{"compound": "AgCd₂Zr", "space_group": "P4/mmm", "method": "vdW-DF-cx", "calculated band gap [eV]": 0.0}
{"compound": "O₉YZr₄", "space_group": "P1", "system": "under an applied pressure of 7.5 GPa", "method": "DFT-HSE06", "calculated band gap [eV]": 0.0}
{"compound": "In₂Sc₂Zr", "space_group": "I4/mmm", "method": "AM05", "calculated band gap [eV]": 0.0}
{"compound": "CdZn3Te4", "space_group": "P-43m", "method": "TPSSh", "calculated band gap [eV]": 1.8}
{"compound": "AtCa₃I₅", "space_group": "R3", "method": "HSE06+D3", "calculated band gap [eV]": 4.6}
{"compound": "RhTeY", "space_group": "F4̄3m", "method": "WC", "calculated band gap [eV]": 0.3}
{"compound": "BeHg₄S₄Te", "space_group": "Imm2", "method": "BEEF-vdW", "calculated band gap [eV]": 0.0}
{"compound": "HNSr", "space_group": "I4mm", "method": "SCAN", "calculated band gap [eV]": 2.2}
{"compound": "Mo3Co3Al2", "space_group": "R32", "system": "at 12 GPa", "method": "DFT-HSE06", "calculated band gap [eV]": 0.0}
{"compound": "ordered Ba₀.₅Sr₀.₅CdZn", "space_group": "P3̄m1", "method": "DFT-HSE06", "calculated band gap [eV]": 0.0}
{"compound": "CrRh₂", "space_group": "P6₃/mmc", "system": "+2% (112̄0) biaxial strain", "method": "DFT (LDA)", "calculated band gap [eV]": 0.0}
{"compound": "ordered CdS₀.₇₅Te₀.₁₂₅Se₀.₁₂₅", "space_group": "Pm", "method": "evGW0@r²SCAN", "calculated band gap [eV]": 2.0}
{"compound": "InIrS", "space_group": "Pmn2₁", "method": "DD-PBE0", "calculated band gap [eV]": 0.6}
{"compound": "CLiNO", "space_group": "Cmcm", "method": "DFT-HSE06", "calculated band gap [eV]": 5.9}
{"compound": "lautite (AsCuS)", "method": "r²SCAN+D4", "calculated band gap [eV]": 0.0}
{"compound": "Al₄O₇Sr", "space_group": "C2/c", "system": "-1% (001) biaxial strain", "method": "DFT-r2SCAN", "calculated band gap [eV]": 4.6, "observed": "Al4O7Sr (C2/c): optical gap 5.11 eV (powder, doped with 15% Dy3+, combustion synthesis, UV absorption)"}
{"compound": "BeSSe₂Zn₂", "space_group": "Imm2", "method": "vdW-DF3-opt1", "calculated band gap [eV]": 1.9}
{"compound": "LaCoNiP2", "space_group": "I-4m2", "system": "-1% biaxial strain in the (001) plane", "method": "HSE12", "remark": "doubtful: it relaxed to a cell whose proportions differ from the given one's by over 8%", "calculated band gap [eV]": 0.0}
{"compound": "O₄SnSr₂", "space_group": "Cmce", "system": "under an applied pressure of 10 GPa", "method": "DFT-HSE06", "calculated band gap [eV]": 5.4, "observed": "O4SnSr2 (Cmce) at ambient pressure: optical gap 4.6 eV (roughly, at an unstated temperature, by optical absorption)"}
{"compound": "ordered In₀.₄Al₀.₆P₀.₆As₀.₄", "space_group": "R3m", "system": "using the In₂Ga₃P₃As₂ cell parameters", "method": "HISS", "calculated band gap [eV]": 1.8}
{"compound": "ordered Al₀.₅Ga₀.₅", "space_group": "P6̄m2", "system": "using the MgGa cell parameters", "method": "HSE03", "calculated band gap [eV]": 0.0}
{"compound": "2H-AgAlO₂", "method": "GW (G₀W₀@HSE06)", "calculated band gap [eV]": 3.4, "observed": "AgAlO2 (β, cristobalite type): band gap 2.95 eV"}
{"compound": "ordered Ga₀.₇₅Al₀.₂₅P₀.₅As₀.₅", "space_group": "Fmm2", "system": "under +1.8% shear between [010] and [001]", "method": "DFT-r2SCAN", "calculated band gap [eV]": 1.5}
{"compound": "CdF₄In₂", "space_group": "I4/mmm", "method": "HISS", "calculated band gap [eV]": 1.9}
{"compound": "BaBi₂O₄", "space_group": "C2/m", "system": "+2.4% biaxial strain parallel to (100), zero out-of-plane strain", "method": "TASK", "calculated band gap [eV]": 4.0}
{"compound": "CaCuGe", "space_group": "P4/nmm", "method": "HSEsol", "calculated band gap [eV]": 0.0}
{"compound": "clinopyroxene GeMgO₃", "space_group": "C2/c", "method": "HISS+SOC", "calculated band gap [eV]": 5.7, "observed": "GeMgO3 (Pbca): optical gap 5.68 eV (polycrystal, 295 K, diffuse reflectance)"}
{"compound": "ordered Sc₀.₇₅Al₀.₂₅N", "space_group": "R3̄m", "system": "+2% biaxial strain parallel to (0001), zero out-of-plane strain", "method": "DFT-HSE06", "calculated band gap [eV]": 1.3}
{"compound": "Zn2SiO4", "space_group": "Imma", "method": "DFT-HSE06", "calculated band gap [eV]": 4.0, "observed": "Zn2SiO4 (willemite, R-3): band gap 5.4 eV"}
{"compound": "O₉Sr₃W₂", "space_group": "R3̄m", "system": "using the Ba₃W₂O₉ cell parameters", "method": "DFT-r2SCAN", "calculated band gap [eV]": 2.9}
{"compound": "TiTa3V2N6", "space_group": "R32", "system": "on the lattice of TiTa3Nb2N6", "method": "DFT-HSE06", "calculated band gap [eV]": 0.0}
{"compound": "ordered In₀.₅Al₀.₅S", "space_group": "C2/c", "system": "using the InAlSe₂ cell parameters", "method": "r²SCANh", "calculated band gap [eV]": 1.5}